Benchmark for C4H16N2O10 (P-1)

Volume
- calculated, r²SCAN+rVV10: 7.79 Å³/atom
- expt.: 8.25 Å³/atom (150 K, diffraction)